MgZn7S8 (P3m1, #156)
functional: DD-RSH-CAM
calculated band gap: 4.23 eV

Nb2MoZn (P4/mmm)
functional: r2SCAN-L
calculated band gap: 0.00 eV

Ti5HfCN5 (P3m1, #156)
functional: HSE03
calculated band gap: 0.00 eV

Au2CuIn2Sn (R3m, #160)
functional: DFT-r2SCAN
calculated band gap: 0.00 eV

IrPd3 (Pm-3m, #221)
functional: DFT-HSE06
calculated band gap: 0.00 eV

AlB2N3 (P3m1, #156), (11-20)-plane biaxial strain: +2%
functional: GW (G0W0 from r2SCAN)
calculated band gap: 4.59 eV

LaAgMg5 (P4/mmm)
functional: HSEsol
calculated band gap: 0.00 eV

LaScO3 (R-3, #148), with the lattice vectors of LaYO3
functional: DFT-HSE06
calculated band gap: 5.31 eV
experiment: unstrained LaScO3 (Pnma): band gap = 6.0 eV (onset of optical conductivity)

Hf3ZrV4Sn4 (Amm2, #38)
functional: HSE03
calculated band gap: 0.00 eV

InGa4P3As2 (R3m, #160), uniaxial [11-20] strain of +1%
functional: DFT (LDA)
calculated band gap: 0.58 eV

Hf2TiS6 (P-3m1, #164), (0001)-plane biaxial strain: -2%
functional: rVV10
calculated band gap: 0.35 eV

TaW2N3 (Cm, #8)
functional: DFT-r2SCAN
calculated band gap: 0.00 eV

BeZnCd4Se6 (Cm, #8)
functional: HSE12s+SOC
calculated band gap: 1.99 eV

B19 MoRh (Pmma, #51)
functional: HISS
calculated band gap: 0.00 eV
experiment: MoRh (phase not stated): band gap = 0 eV (a metal, no gap)

MgZnO2 (Cmmm, #65), under 4.5 GPa pressure
functional: DSH
remark: doubtful: the k-points may have missed a band edge, or a crossing of bands
calculated band gap: 5.39 eV
experiment: MgZnO2 (alloy, P63mc): band gap = 4.5 eV (film)

PoCl (C2/m, #12)
functional: HISS
calculated band gap: 1.30 eV

Al2NP (P-4m2, #115), uniaxial [100] strain of -0.8%
functional: DFT-r2SCAN
calculated band gap: 0.00 eV

Ag3NbSe2Te2 (Cmm2, #35)
functional: DFT (LDA)
calculated band gap: 1.02 eV

Cu2SnSiAs4 (I-42m, #121)
functional: DFT-r2SCAN
calculated band gap: 0.00 eV

Co2PdNi3As3 (Amm2, #38)
functional: DFT-HSE06
calculated band gap: 0.00 eV

Ga5AlN6 (Cmmm, #65), (001)-plane biaxial strain: -2%
functional: HISS
calculated band gap: 2.58 eV

Cd2Pd3Si (R-3m, #166)
functional: DFT-PBEsol
calculated band gap: 0.00 eV

AgAlSe2 (P3m1, #156)
functional: HSE03
calculated band gap: 1.67 eV
experiment: AgAlSe2 (chalcopyrite, I-42d): band gap = 2.55 eV

Ta2Ag (P4/nmm, #129)
functional: vdW-DF3-opt2
calculated band gap: 0.00 eV

NaBaAs (F-43m, #216)
functional: CAM-B3LYP
calculated band gap: 4.04 eV

W2TiMoTe8 (P-6m2), -0.75% uniaxial strain along [11-20]
functional: r2SCAN+SOC
calculated band gap: 0.00 eV

half-Heusler ZrRuTe, +2.4% strain along [111], no Poisson relaxation
functional: DFT (LDA)
calculated band gap: 0.92 eV

RhPd (P-6m2, #187), with the lattice vectors of PtPd
functional: DFT-HSE06
calculated band gap: 0.00 eV

Ti6Mn3TlIn2 (Cmmm, #65)
functional: WC
calculated band gap: 0.00 eV

AgCu2Ga (P4/mmm, #123)
functional: DFT-HSE06
remark: doubtful: it relaxed to a cell whose proportions differ from the given one's by over 8%
calculated band gap: 0.00 eV

CaTiN2 (Pmmn, #59)
functional: DFT-r2SCAN
calculated band gap: 1.10 eV

Al3PNSb (P3m1, #156)
functional: DFT-HSE06
calculated band gap: 0.00 eV